- Ag4Cu3In3 (space group Amm2), P = 5 GPa: PBEsol lattice parameter a 4.582 Å, b 2.885 Å, lattice parameter c 24.38 Å, calculated density 9.963 g/cm^3, mean NN distance 2.724 Å, shortest In–neighbor distance in the first coordination shell 2.658 Å
- rock-salt lead selenide (space group Fm-3m), ε_[111] = -1%, uniaxial: PBE lattice parameter a 6.212 Å, calculated density 7.932 g/cm^3, mean NN distance 3.106 Å, shortest Se–neighbor distance in the first coordination shell 3.106 Å, maximum first-shell Se–neighbour separation r_max 3.106 Å, mean strain normal to the load axis 0.339 % [observed: unstrained PbSe (Fm-3m): density = 8.1 g/cm³ (300 K); unstrained PbSe (NaCl type, Fm-3m): a = 6.15 Å]
- RuNiAl3 (space group I4mm), -2% biaxial strain in the (110) plane: PBE lattice parameter a 3.076 Å, lattice parameter c 13.77 Å, calculated density 6.141 g/cm^3, mean NN distance 2.486 Å, shortest Ru–neighbor distance in the first coordination shell 2.485 Å, maximum first-shell Ru–neighbour separation r_max 3.076 Å
- rutile (titanium dioxide), P = 6 GPa: PBEsol lattice parameter a 4.548 Å, lattice parameter c 2.928 Å, calculated density 4.379 g/cm^3, mean NN distance 1.934 Å, Ti-site bond length averaged over the 6 nearest neighbours 1.940 Å [observed: TiO2 (rutile, P42/mnm) at ambient pressure: a = 4.585, c = 2.953 Å, density = 4.25 g/cm³ (synthetic)]
- H2CdO2 (space group P-3m1), -1% biaxial strain in the (0001) plane: r2SCAN+D3(BJ) lattice parameter a 3.477 Å, lattice parameter c 4.607 Å, calculated density 5.042 g/cm^3, mean NN distance 1.235 Å, shortest H–neighbor distance in the first coordination shell 0.967 Å, maximum first-shell H–neighbour separation r_max 0.967 Å [observed: unstrained H2CdO2 (CdI2 type, P-3m1): a = 3.48, c = 4.67 Å; unstrained H2CdO2 (trigonal, P-3m1): density = 4790 kg/m³, or 4.79 g/cm³ (288 K)]
- Ca2AgSn (space group Amm2), under biaxial strain of -1.2% in the (100) plane: PBEsol lattice parameter a 4.821 Å, b 3.861 Å, lattice parameter c 11.48 Å, calculated density 4.766 g/cm^3, mean NN distance 3.048 Å, shortest Sn–neighbor distance in the first coordination shell 2.922 Å
- Mn2SWO7 (space group P21): PBE+U lattice parameter a 5.517 Å, b 8.594 Å, lattice parameter c 7.214 Å, conventional unit cell angle β 97.00 degrees
- tetragonal cesium superoxide, P = 4 GPa: r2SCAN lattice parameter a 4.178 Å, lattice parameter c 6.997 Å, calculated density 4.484 g/cm^3, mean NN distance 1.834 Å, volumetric change -11.82 % [observed: CsO2 (CaC2 type, I4/mmm) at ambient pressure: a = 6.29 Å (larger face-centred tetragonal cell); CsO2 (I4/mmm) at ambient pressure: density = 3.77 g/cm³ (292 K, pycnometry in toluene)]
- MgCdZn2O4 (space group P3m1), under biaxial strain of +0.75% in the (0001) plane: r2SCAN lattice parameter a 3.338 Å, lattice parameter c 21.56 Å, calculated density 5.290 g/cm^3, mean NN distance 2.005 Å, shortest Cd–neighbor distance in the first coordination shell 2.149 Å, maximum first-shell Cd–neighbour separation r_max 2.232 Å
- melonite (nickel ditelluride), ε_[0001] = -2%, uniaxial: PBE+D3(BJ) lattice parameter a 3.857 Å, lattice parameter c 5.017 Å, calculated density 8.066 g/cm^3, mean NN distance 2.575 Å, shortest Te–neighbor distance in the first coordination shell 2.575 Å, maximum first-shell Te–neighbour separation r_max 2.575 Å [observed: unstrained NiTe2 (CdI2 type (C6), P-3m1): a = 3.86, c = 5.29 Å; unstrained NiTe2 (melonite, P-3m1): density = 7.73 g/cm³ (calculated from X-ray cell)]
- 3R-copper aluminum oxide: PBE lattice parameter a 2.882 Å, lattice parameter c 17.12 Å, calculated density 4.957 g/cm^3, mean NN distance 1.895 Å, shortest Al–neighbor distance in the first coordination shell 1.925 Å, maximum first-shell Al–neighbour separation r_max 1.925 Å [observed: a = 2.858, c = 16.958 Å (delafossite), density = 5.104 g/cm³ (rhombohedral, X-ray)]
- HfNbCrN3 (space group P3m1), ε_[0001] = -1%, uniaxial: PBEsol lattice parameter a 3.102 Å, lattice parameter c 7.246 Å, calculated density 10.05 g/cm^3, mean NN distance 2.134 Å, shortest N–neighbor distance in the first coordination shell 2.051 Å, maximum first-shell N–neighbour separation r_max 2.211 Å
- CrB-type ZrNi, P = 15 GPa: PBEsol lattice parameter a 3.137 Å, b 9.595 Å, lattice parameter c 3.945 Å, calculated density 8.386 g/cm^3, mean NN distance 2.559 Å, shortest Ni–neighbor distance in the first coordination shell 2.538 Å [observed: ZrNi (Cmcm): a = 3.268, c = 4.101 Å (on the paper's own axes)]
- In3Al2P3As2 (space group Cm), under biaxial strain of -0.75% in the (001) plane: PBEsol lattice parameter a 13.49 Å, b 4.057 Å, lattice parameter c 10.05 Å, calculated density 4.431 g/cm^3, mean NN distance 2.437 Å, shortest Al–neighbor distance in the first coordination shell 2.355 Å
- Co2NiSi6 (space group I4/mmm), under biaxial strain of -2% in the (001) plane: PBEsol lattice parameter a 3.691 Å, lattice parameter c 16.39 Å, calculated density 5.133 g/cm^3, mean NN distance 2.282 Å, shortest Ni–neighbor distance in the first coordination shell 2.317 Å, maximum first-shell Ni–neighbour separation r_max 2.317 Å
- HgTe (space group P3221), at 0.5 GPa: r2SCAN lattice parameter a 4.616 Å, lattice parameter c 10.34 Å, calculated density 8.573 g/cm^3, mean NN distance 2.724 Å, shortest Hg–X distance (X any atom) 2.724 Å [observed: HgTe (F-43m) at ambient pressure: density = 8.17 g/cm³]